Task: estimate the r2SCAN meta-GGA result for Sr3Ag11 (Immm).
Answer: volume 23 Å³/atom

Task: estimate the r2SCAN meta-GGA result for NaAgPdSe2 (Cmc2_1).
Answer: volume 21 Å³/atom

Q: What does r2SCAN+rVV10 give for CaAlSiH (P3m1)?
A: The volume is 17 Å³/atom.

Task: estimate the r2SCAN+U+rVV10 result for Li4Co3Sn3Sb2O16 (Cm).
Answer: volume 11 Å³/atom

Task: estimate the r2SCAN+rVV10 result for TlRhTe2 (R-3m).
Answer: volume 26 Å³/atom

Task: estimate the r2SCAN meta-GGA result for K12Au5Bi (Immm).
Answer: volume 40 Å³/atom

Q: What does r2SCAN meta-GGA give for Zr4NiZn (I422)?
A: The volume is 19 Å³/atom.

Task: estimate the HSE06 hybrid DFT result for Mg4CdS5 (I-4m2).
Answer: volume 23 Å³/atom

Q: What does optB86b-vdW give for Ge2Te3 (R-3m)?
A: The volume is 27 Å³/atom.

Q: What does HSE06 hybrid DFT give for La2MgGeO6 (R-3)?
A: The volume is 12 Å³/atom.

Q: What does r2SCAN+rVV10 give for In7AlP8 (F-43m)?
A: The volume is 25 Å³/atom.

When CaNb2O4 (Pbcm) is measured, the volume is 12.55 Å³/atom (diffraction).
Task: estimate the PBE0 result for CaNb2O4 (Pbcm).
Answer: volume 12 Å³/atom

Task: estimate the r2SCAN meta-GGA result for Ti3ON3 (I-43m).
Answer: volume 11 Å³/atom

Task: estimate the r2SCAN meta-GGA result for In5As3S3 (Cm).
Answer: volume 28 Å³/atom

Task: estimate the r2SCAN+U result for RaMn2O(PO4)2 (C2).
Answer: volume 14 Å³/atom

Q: What does r2SCAN+U give for Rb2CrO3 (Cmcm)?
A: The volume is 20 Å³/atom.

Q: What does r2SCAN meta-GGA give for AgCu2AsTe4 (I-42m)?
A: The volume is 28 Å³/atom.

Q: What does r2SCAN meta-GGA give for PtZn2Ga (F-43m)?
A: The volume is 14 Å³/atom.

Q: What does HSEsol give for Ag2HgSiTe2Se2 (C2)?
A: The volume is 27 Å³/atom.

Task: estimate the r2SCAN+rVV10 result for Ca2PbSnTe4 (I-4m2).
Answer: volume 33 Å³/atom

Task: estimate the r2SCAN meta-GGA result for ordered Sr0.5Ca0.5Ga2O4 (P2_1).
Answer: volume 14 Å³/atom

Q: What does r2SCAN meta-GGA give for La3IrSn (Pnma)?
A: The volume is 31 Å³/atom.

Task: estimate the r2SCAN+rVV10 result for L12 AgAu3 (Pm-3m).
Answer: volume 17 Å³/atom

Q: What does vdW-DF-cx give for HfAs2 (Pnma)?
A: The volume is 18 Å³/atom.

Q: What does optB86b-vdW give for TaW7 (P4/mmm)?
A: The volume is 16 Å³/atom.

Task: estimate the r2SCAN meta-GGA result for Hf2TlC (P6_3/mmc).
Answer: volume 18 Å³/atom

Q: What does r2SCAN meta-GGA give for LaTi2N2 (Immm)?
A: The volume is 15 Å³/atom.

Q: What does r2SCAN meta-GGA give for OsAl3 (P4_2/mnm)?
A: The volume is 18 Å³/atom.

Measurements on LaCd (Pm-3m) find a volume of 29.89 Å³/atom (diffraction).
Q: What does r2SCAN meta-GGA give for CsCl-type LaCd (Pm-3m)?
A: The volume is 30 Å³/atom.

Q: What does r2SCAN+U give for Li2Mn3(BO3)3 (P-1)?
A: The volume is 10 Å³/atom.

Q: What does r2SCAN meta-GGA give for ZrNi4In (F-43m)?
A: The volume is 14 Å³/atom.

Task: estimate the r2SCAN+rVV10 result for YSb3Se6 (P2_1/m) (no spin).
Answer: volume 29 Å³/atom